Calculated properties

[PBE] Mg3Cd3Zn2O8 in Pmm2, -3% biaxial strain parallel to (001): volume = 11.0 Å³ per atom
[PBEsol] CuBi in Fm-3m: density of electronic states g(E) within roughly 0.2 eV on either side of the Fermi level = 0.454 states/eV per atom, average electron speed at the Fermi level = 12.06 10⁵ m/s
[PBE] CsCl in Pm-3m: volume = 37.0 Å³ per atom [experiment: volume = 34.84 Å³/atom (diffraction)]
[PBEsol] CaNbO3 in Pm-3m, at 20 GPa (remark: without LO-TO splitting): highest Γ-point phonon frequency = 804 cm-1
[GFN1-xTB (tight binding)] GaAlP2 in P3m1, at 0.5 GPa: volume = 21.8 Å³ per atom
[LDA] delta-AuSn in P63/mmc: volume = 21.9 Å³ per atom [experiment: volume = 22.35 Å³/atom (diffraction)]
[PET-OMat-S+D3(BJ) (machine-learned potential)] ZnWO4 in P2/c, +1% biaxial strain parallel to (100): volume = 11.4 Å³ per atom [experiment: unstrained ZnWO4 (P2/c): volume = 11.03 Å³/atom (diffraction)]
[PBEsol] HfMoCN in P3m1, +1.5% biaxial strain in the (0001) plane: density of electronic states g(E) within roughly 0.2 eV on either side of the Fermi level = 0.414 states/eV per atom, average electron speed at the Fermi level = 3.886 10⁵ m/s, energy difference ΔE with respect to the unstrained lattice = 9.296 meV per atom, mean in-plane stress σ_∥ (positive = tensile) = 9.059 GPa